When perovskite-type YRh3B (Pm-3m) is calculated with PBE, the mean atomic volume is 14.9 Å3/atom. Measurements on it find a volume of 14.44 Å³/atom (diffraction).

When Al₃N₄Ti (P4̄3m) (pressure: 4 GPa) is calculated with LDA, the electronic density of states near the Fermi level (within about 0.2 eV) is 0.459 states/eV per atom.

When In₂Te₄Zn (I4̄) ((001)-plane biaxial strain: -1.6%) is calculated with PET-MAD-S 1.6 (machine-learned potential), the mean atomic volume is 33.6 Å3/atom.

We ran PET-OMAD-S (machine-learned potential) on ScGaN2 (P4/mmm) and found that its mean atomic volume is 10.4 Å3/atom.

When CoP (P63/mmc) is calculated with PBEsol, the mean atomic volume is 11.6 Å3/atom. As measured, CoP (Pnma) has a volume of 11.66 Å³/atom (diffraction).

When FeMo₂ (P3̄m1) (ordering with P3̄m1 symmetry, 42% of pairs unlike) is calculated with vdW-DF-cx, the heat of formation is 0.12 eV/atom.

We ran PBE on Na4AsBr (I4/mmm) (-3% biaxial strain in the (001) plane) and found that its ΔE vs. the undeformed cell is 8.598 meV/atom and its average in-plane stress (σ_xx + σ_yy)/2 (tensile > 0) is -1.428 GPa.

We ran GFN1-xTB (tight binding) on CSi₃ (R3m) ((0001)-plane biaxial strain: +2.4%) and found that its mean atomic volume is 16.9 Å3/atom.

When GaSTeTl (Fmmm) is calculated with SevenNet-0 (machine-learned potential), the heat of formation is -0.03 eV/atom.

We ran PBE on Hf2IrAgSn2 (R3m) and found that its effective mass of electrons is 0.43 m0.

We ran PBE on Ge₂N₂O (Cmc2₁) ((001) in-plane biaxial strain of +1.5%, no out-of-plane cell relaxation) and found that its average nearest-neighbor distance is 1.821 angstrom, its shortest center-to-vertex distance in the O coordination polyhedron is 1.800 angstrom and its largest O–ligand distance in the first coordination shell is 1.800 angstrom.

We ran PBE on SrPbSn2O6 (I-42m) (-2% uniaxial strain along [001]) and found that its average strain perpendicular to the loading direction is 0.649 %.

When HfSSe (C2/m) is calculated with rev-vdW-DF2 (remark: doubtful), the effective mass of electrons is 0.45 m0.

We ran PBE on Ge₃Si₅ (Cm) and found that its calculated E_g^dir is 0.566 eV.

We ran HSE06@PBE on O₆PtSSr₂ (I4/m) and found that its calculated band gap is 2.96 eV.

When Bi₃S₂Sb₃Se₄ (P3m1) (pressure: 4.5 GPa) is calculated with rev-vdW-DF2, the mean atomic volume is 25.7 Å3/atom.

We ran PET-MAD-S 1.6 (machine-learned potential) on GaInN₂ (Cm) and found that its heat of formation is -0.34 eV/atom.

We ran HSE06@PBE on ZrSiC2 (P63mc) (-2.25% uniaxial strain along [0001], other dimensions held) and found that its calculated band gap is 1.63 eV.

When Mo₂Nb₂Se₅Te₃ (Pm) is calculated with r2SCAN+D3(BJ), the heat of formation is -0.68 eV/atom.

We ran PBE on Al₃InO₈Zn₂ (Cm) ((100)-plane biaxial strain: -4.5%) (remark: doubtful) and found that its direction-averaged hole mass m_h (harmonic mean) is 1.793 m0.

We ran PBE on a sheet of Sc2Te3 (-1% uniaxial strain along a shortest lattice vector) (remark: doubtful) and found that its effective mass of electrons is 0.48 m0.

We ran PET-OMat-S (machine-learned potential) on zincblende CdSe (uniaxial strain ε = +1.5% along [001]) and found that its ΔE vs. the undeformed cell is 0.592 meV/atom and its uniaxial normal stress (compression negative) is 0.416 GPa.

We ran PW91 on ZrTi3O8 (C222) and found that its calculated E_g^dir is 2.217 eV.

We ran r²SCAN on CSiSnTa (Pmm2) (pressure: 10 GPa) and found that its largest Ta–ligand distance in the first coordination shell is 2.988 angstrom and its change in cell volume is -6.699 %.